| crystal | symmetry | case | theory | remark | result | lab value |
|---|---|---|---|---|---|---|
| GaBAs$_{2}$ | #115 | with the lattice vectors of GaBP$_{2}$ | DFT (r2SCAN) | - | isotropic shear modulus μ (Hill approximation) 83.24 GPa; E$_{VRH}$ 214.9 GPa; elastic modulus C$_{11}$ 298.1 GPa; elastic modulus C$_{12}$ 76.42 GPa; elastic modulus C$_{13}$ 128.9 GPa | - |
| MgCuO2 | Cm, #8 | - | MACE-MPA-0 (machine-learned potential) | - | isotropic shear modulus μ (Hill approximation) 29.13 GPa; E$_{VRH}$ 80.82 GPa; ν$_{VRH}$ 0.387; v$_{L}$ (polycrystal) 6.176 km/s; S-wave velocity of the polycrystalline material 2.650 km/s; elastic Debye temperature θ$_{D}$ 389.5 K | - |
| Mg$_{6}$ZnSe$_{7}$ | #166 | - | MACE-MPA-0 (machine-learned potential) | - | isotropic shear modulus μ (Hill approximation) 37.86 GPa; E$_{VRH}$ 94.53 GPa; elastic modulus C$_{11}$ 115.3 GPa; elastic modulus C$_{12}$ 38.41 GPa; elastic modulus C$_{13}$ 34.26 GPa; elastic modulus C$_{33}$ 118.9 GPa | - |
| Fe$_{2}$PtPd | #25 | - | PET-OMat-S (machine-learned potential) | - | isotropic shear modulus μ (Hill approximation) 67.78 GPa; E$_{VRH}$ 172.7 GPa; ν$_{VRH}$ 0.274; v$_{L}$ (polycrystal) 4.199 km/s; S-wave velocity of the polycrystalline material 2.343 km/s; elastic Debye temperature θ$_{D}$ 323.1 K | - |
| Hf2Zr2SnO10 | R-3m | - | MACE-MPA-0 (machine-learned potential) | - | isotropic shear modulus μ (Hill approximation) 94.24 GPa; E$_{VRH}$ 250.3 GPa; elastic modulus C$_{11}$ 370.5 GPa; elastic modulus C$_{12}$ 152.2 GPa; elastic modulus C$_{13}$ 210.2 GPa; elastic modulus C$_{33}$ 295.0 GPa | - |
| Mg2Si | Fm-3m | - | DFT-PBEsol | - | isotropic shear modulus μ (Hill approximation) 46.33 GPa; E$_{VRH}$ 109.2 GPa; elastic modulus C$_{11}$ 119.2 GPa; elastic modulus C$_{12}$ 25.25 GPa; elastic modulus C$_{44}$ 45.91 GPa; ν$_{VRH}$ 0.178 | shear modulus = 47.6 GPa (single crystal, isotropic average of measured single-crystal elastic constants), Young's modulus = 120 GPa (antifluorite), C11 = 121 GPa, C12 = 22 GPa, C44 = 46.4 GPa (300 K), Poisson's ratio = 0.18 |
| ordered Nb$_{0.5}$Ta$_{0.5}$C | #123 | - | MACE-MPA-0 (machine-learned potential) | - | isotropic shear modulus μ (Hill approximation) 199.2 GPa; E$_{VRH}$ 504.9 GPa; elastic modulus C$_{11}$ 617.5 GPa; elastic modulus C$_{12}$ 288.1 GPa; elastic modulus C$_{13}$ 185.2 GPa; elastic modulus C$_{33}$ 707.6 GPa | - |
| ordered CuIn$_{0.5}$Ga$_{0.5}$O$_{2}$ | #164 | - | DFT-PBE | - | isotropic shear modulus μ (Hill approximation) 41.59 GPa; E$_{VRH}$ 112.8 GPa; elastic modulus C$_{11}$ 171.4 GPa; elastic modulus C$_{12}$ 78.09 GPa; elastic modulus C$_{13}$ 94.90 GPa | - |
| BaSrZr2O6 | Amm2 | - | rigid-ion Morse (force field) | doubtful | isotropic shear modulus μ (Hill approximation) 101.7 GPa; E$_{VRH}$ 256.8 GPa; ν$_{VRH}$ 0.263; v$_{L}$ (polycrystal) 7.428 km/s; S-wave velocity of the polycrystalline material 4.210 km/s; elastic Debye temperature θ$_{D}$ 570.6 K | - |
| defect chalcopyrite CdIn$_{2}$Se$_{4}$ | #82 | - | vdW-DF-cx | - | isotropic shear modulus μ (Hill approximation) 16.04 GPa; E$_{VRH}$ 41.86 GPa; elastic modulus C$_{11}$ 45.98 GPa; elastic modulus C$_{12}$ 28.92 GPa; elastic modulus C$_{13}$ 30.48 GPa | - |
| HfV | #187 | - | PET-OMat-S (machine-learned potential) | - | isotropic shear modulus μ (Hill approximation) 7.89 GPa; E$_{VRH}$ 23.11 GPa; elastic modulus C$_{11}$ 114.3 GPa; elastic modulus C$_{12}$ 113.2 GPa; elastic modulus C$_{13}$ 92.12 GPa; elastic modulus C$_{33}$ 182.5 GPa | - |
| CoAg$_{2}$Cu | #10 | - | EAM (force field) | - | isotropic shear modulus μ (Hill approximation) 42.83 GPa; E$_{VRH}$ 116.2 GPa; ν$_{VRH}$ 0.357; v$_{L}$ (polycrystal) 4.473 km/s; S-wave velocity of the polycrystalline material 2.110 km/s; elastic Debye temperature θ$_{D}$ 289.3 K | - |